At the r2SCAN level, the (213̄1) surface plane of GeMnTa (P6̄2m) shows a surface energy of 2.13 J/m².

According to r2SCAN, Au₃Mg₂ (I4/mmm) has a bulk modulus of 102 GPa.

According to r2SCAN+rVV10, Ga₂S₄Sr (Cccm) has a bulk modulus of 42 GPa.

According to HSE06 with spin-orbit coupling, Al₂Ca₅Sb₆ (Pbam) has an excess of the least direct gap over the band gap by HSE06 with spin-orbit coupling of 0.00 eV and a narrowing of HSE06's band gap by spin-orbit coupling of 0.08 eV.

According to r2SCAN+rVV10, the (101̄2) surface plane of CSeY₂ (P6₃/mmc) has a surface energy of 1.40 J/m².

According to r2SCAN, Cu₂S₃Si (Cmc2₁) (gap: HSE06, wavelength: 589, thickness: 500) has a theoretical Kane energy of the transition across the least direct gap of 0.12 eV.

At the RPBE level, the (0 1 0) surface plane of orthorhombic BMo shows an adsorption energy of CO by RPBE of -1.40 eV.

At the r2SCAN level, the (1 0 0) surface plane of Hf₂Si₄Ti₃ (P2₁/c) shows an adsorption energy of H by r2SCAN of -0.91 eV.

At the r2SCAN+U+rVV10 level, the (1 2 0) surface plane of beta-MoO₄Zn shows a surface energy of 0.94 J/m².

According to r2SCAN+rVV10, AlK₂NaP₂ (Ibam) has a magnetic moment of 0.00 μB per atom.

At the r2SCAN level, Ru5Ir (P-62m) shows a magnetic moment of 0.00 μB per atom.

According to r2SCAN, Mo₃Nb₄Ti (R3̄m) has a volume of 16.8 Å³ per atom.

According to r2SCAN, In₂Mg₃Se₆ (Cc) has a formation energy of -1.10 eV per atom.

According to r2SCAN+rVV10, η-OZn₃Zr₃ has a magnetic moment of 0.05 μB per atom.

According to r2SCAN, MgZnSi2P4 (I-4) has a density of 2.82 g/cm³, an energy above competing phases of 16 meV/atom and a cohesive energy of 3.71 eV/atom.

Experimentally, CuMg2 (Fddd) has a volume of 18.22 Å³/atom (diffraction). According to r2SCAN, CuMg₂ (Fddd) has a volume of 17.6 Å³ per atom.

According to G0W0 with the Bethe-Salpeter equation (from r2SCAN), AlInS₃ (P6₁) (remark: estimated for the indirect exciton, with the direct one at 3.66 eV) has a theoretical optical gap by G0W0 and the Bethe-Salpeter equation of 3.58 eV.

According to a hydrogen-like model (on r2SCAN's band mass), substitutional Sc on the Sn site (Sc_Sn) in BeMgP₄Sn₂ (I4̄) (remark: a hydrogen-like estimate) has a defect's acceptor level, above the valence-band top of 0.05 eV and a defect's deepest level, from the nearer band edge of 0.05 eV.

At the r2SCAN level, Cu₃Se₂Te₂V (Cmm2) shows a formation energy of -0.44 eV per atom.

According to r2SCAN, O₆Pb₃Ti (C2/m) has a bulk modulus of 150 GPa.

According to r2SCAN+rVV10, Cd₇InNa₁₂ (R3̄) has a density of 3.55 g/cm³, an energy above competing phases of 38 meV/atom, a cohesive energy of 1.33 eV/atom and a states at Fermi level of 0.38 per eV per atom.

At the r2SCAN level, the (101̄2) surface plane of NiP₂W (P6₃/mmc) (no spin) shows a surface energy of 1.76 J/m².

According to r2SCAN, In₅Mg₂ (C2/c) has a magnetic moment of 0.00 μB per atom.

According to r2SCAN, a neutral Cu vacancy (V_Cu) in CdCu₂S₃SnTe (Cm) has a change of the net moment by a vacancy of 0.00 μB.

According to r2SCAN, Ge₂Li₂Pr (I4/mmm) has a formation energy of -0.66 eV per atom.

According to r2SCAN+rVV10, As₃Bi₄Te (Pm) has a density of 8.43 g/cm³, an energy above competing phases of 66 meV/atom, a cohesive energy of 2.74 eV/atom and a states at Fermi level of 0.38 per eV per atom.

At the r2SCAN level, Ca₁₀F₂O₂₄S₃Si₃ (P6̄) shows a formation energy of -2.98 eV per atom.

At the r2SCAN level, Ir₂TcU (P4/mmm) shows a bulk modulus of 279 GPa.

In the lab, Co2TiSn (Fm-3m) shows a volume of 13.91 Å³/atom (diffraction). At the r2SCAN level, Co2TiSn (P4/mmm) shows a volume of 14.3 Å³ per atom.

According to r2SCAN, InNi₆Te₂ (I4̄m2) has a shear modulus of 36 GPa and a Young's modulus of 99 GPa.

Experiment gives ISbSe (Pnma) a band gap of 1.61 eV (SbSI type). According to r2SCAN+rVV10, ISbSe (Pnma) has a theoretical band gap of 1.63 eV.

According to revTPSS, Hf2Ti3N4 (P-3m1) has a volume of 11.4 Å³ per atom.